VFeSb (P63/mmc), +3% uniaxial strain along [1-100], other dimensions held | WC (remark: doubtful) | net magnetic moment μ: 0.00 μ_B/atom
Ca4 Fe1 N2 Ni1 Pt2 (I4/mmm) | LDA | net magnetic moment μ: 0.13 μ_B/atom
C4 Cr1 Si2 W1 (P3m1) | HSE06 | net magnetic moment μ: 0.30 μ_B/atom
cubic BaFeO3, -1.2% biaxial strain in the (111) plane | HISS | net magnetic moment μ: 0.80 μ_B/atom; vs measured: unstrained BaFeO3 (cubic perovskite, Pm-3m): saturation moment per atom 0.7 μB (powder, in a saturating field, magnetisation)
Ca1 Co2 O6 (P-31m) | TASK | net magnetic moment μ: 0.44 μ_B/atom
Ni2 Pd1 Pt1 (Cmmm) | r²SCAN | net magnetic moment μ: 0.61 μ_B/atom
Co1 Fe2 Ni2 Pt1 (P4mm), -2.4% biaxial strain in the (110) plane, other dimensions held | PBEsol+SOC | net magnetic moment μ: 1.41 μ_B/atom
Ca1 Cr1 Mn1 P2 (I-4m2), +3% biaxial strain in the (100) plane | SCAN+rVV10 | net magnetic moment μ: 0.78 μ_B/atom
Fe1 Ni4 Pt1 (P2/m) | HISS | net magnetic moment μ: 1.25 μ_B/atom
Al2 Cu3 Ni1 O6 (C2/m) | r²SCAN | net magnetic moment μ: 0.08 μ_B/atom
As1 Mn1 O1 Sc1 (P4/nmm) | PBEsol | net magnetic moment μ: 0.38 μ_B/atom
Ag1 Al1 Cu2 O4 (I-42m) | r²SCAN | net magnetic moment μ: 0.25 μ_B/atom
Al1 Co3 V2 (P4/mmm) | optPBE-vdW | net magnetic moment μ: 0.67 μ_B/atom
Ge2 Mn1 Se4 (R-3m), at 2 GPa | r²SCAN | net magnetic moment μ: 0.52 μ_B/atom
Fe1 La1 Mn1 Pb2 (I-4m2) | PBEsol+SOC (remark: not the ground state) | net magnetic moment μ: 1.26 μ_B/atom
Ni8 Sn1 (I4/mmm), -3% biaxial strain in the (001) plane | HSE03 | net magnetic moment μ: 0.60 μ_B/atom
Fe2 Mg1 O3 (Immm) | r²SCAN+rVV10 | net magnetic moment μ: 1.33 μ_B/atom
Al5 Co1 Mo1 (P4/mmm) | r²SCAN+SOC | net magnetic moment μ: 0.16 μ_B/atom
Ca1 F6 V1 Zn1 (P312), on the lattice of SrVZnF6 | ωB97X | net magnetic moment μ: 0.33 μ_B/atom
Ta2AlCo5 (C222) | optB86b-vdW | net magnetic moment μ: 0.23 μ_B/atom
Fe1 O1 Sc3 (Pm-3m), -1% biaxial strain in the (111) plane | SOGGA11 | net magnetic moment μ: 0.22 μ_B/atom
Co2 Mn1 Sn1 (P4/mmm) | r²SCAN | net magnetic moment μ: 1.28 μ_B/atom; vs measured: Co2 Mn1 Sn1 (Fm-3m): saturation moment per atom 1.27 μB (saturation magnetisation)
Te2 V1 (P-3m1), +2.4% shear strain between [1-100] and [0001] | r²SCAN+D3(BJ) (remark: doubtful: the cells may be in different spin or electronic states, so their differences needn't come from the stated change) | net magnetic moment μ: 0.43 μ_B/atom
cubic perovskite SrFeO3, +3% uniaxial strain along [001] | HSE06 | net magnetic moment μ: 0.80 μ_B/atom; vs measured: unstrained SrFeO3 (Pm-3m): saturation moment per atom 0.7 μB (in a saturating field, 4 K, pulsed-field magnetization along [111])